Calculated properties

At the r²SCAN level, zincblende gallium antimonide (F-43m, No. 216) shows an effective isotropic shear modulus μ of 34.8 GPa, a polycrystalline Young's modulus E of 85.7 GPa, an isotropic Poisson's ratio of 0.233, a second-order elastic constant C11 of 86.4 GPa, a second-order elastic constant C12 of 37.0 GPa and a second-order elastic constant C13 of 37.0 GPa. In the lab, it shows a shear modulus of 34.2 GPa (isotropic average of measured elastic constants), a Young's modulus of 85 GPa (polycrystal, 298 K), a Poisson's ratio of 0.31 (zincblende), a C11 of 88.4 GPa (at 298 K, from ultrasonic wave velocities) and a C12 of 40.33 GPa (cubic, single crystal, 298 K).